First-principles data

At the DFT (LDA) level, MgCNi3 (Pm-3m) shows a mean atomic volume of 10.5 Å3/atom. At the DFT-PBEsol level, Nb2HfCN2 (I4/mmm, no. 139) shows a mean atomic volume of 11.0 Å3/atom. At the PET-MAD-S 1.6 (machine-learned potential) level, zinc blende GaAs shows a mean atomic volume of 22.8 Å3/atom. Experimentally, GaAs (F-43m) has a volume of 22.59 Å³/atom (diffraction). At the revPBE+D3(BJ) level, wurtzite BN shows a mean atomic volume of 5.8 Å3/atom. Measurements on BN (F-43m) find a volume of 5.91 Å³/atom (diffraction). According to DFT (r2SCAN), ZrMoGe2 (R-3m) has a mean atomic volume of 18.4 Å3/atom. According to DFT-PBE, rutile GeO2 (P42/mnm) (at 3 GPa) has a mean atomic volume of 9.6 Å3/atom. In the lab, GeO2 (P42/mnm) at ambient pressure shows a volume of 9.23 Å³/atom (diffraction). According to DFT-PBEsol, B2 PdCu (Pm-3m, no. 221) (-1.2% biaxial strain parallel to (001)) has a mean atomic volume of 13.0 Å3/atom. Experimentally, unstrained PdCu (Pm-3m) has a volume of 13.34 Å³/atom (diffraction). According to DFT (LDA), SrAlSiH (P3m1) has a mean atomic volume of 17.9 Å3/atom. According to GFN1-xTB (tight binding), WSi3C4 (P3m1) has a mean atomic volume of 11.9 Å3/atom. At the DFT-PBE level, AlB2-type TiB2 (P6/mmm) shows a mean atomic volume of 8.6 Å3/atom. Measurements on it find a volume of 8.59 Å³/atom (diffraction). According to PET-OMAD-S+D3(BJ) (machine-learned potential), BaMg2Sb2 (P-3m1, no. 164) (+0.8% biaxial strain parallel to (0001)) has a mean atomic volume of 30.4 Å3/atom. In the lab, unstrained BaMg2Sb2 (P-3m1) shows a volume of 31.92 Å³/atom (diffraction). At the optB88-vdW level, B2NP (P-4m2, no. 115) (+4.5% [001] uniaxial strain) shows a mean atomic volume of 9.2 Å3/atom. According to DFT (LDA), cubic BaF2 (Fm-3m, no. 225) has a mean atomic volume of 18.5 Å3/atom. Measurements on it find a volume of 19.86 Å³/atom (diffraction). At the DFT-PBEsol level, BaCd (R-3m) shows a mean atomic volume of 35.7 Å3/atom. According to PET-OMAD-S (machine-learned potential), PbFI (P4/nmm, no. 129) has a mean atomic volume of 26.5 Å3/atom. In the lab, it shows a volume of 26.33 Å³/atom (293 K, diffraction). At the LAK level, CaMg2As2 (P-3m1) (at 2 GPa) shows a mean atomic volume of 22.8 Å3/atom. In the lab, CaMg2As2 (P-3m1) at ambient pressure shows a volume of 23.26 Å³/atom (diffraction).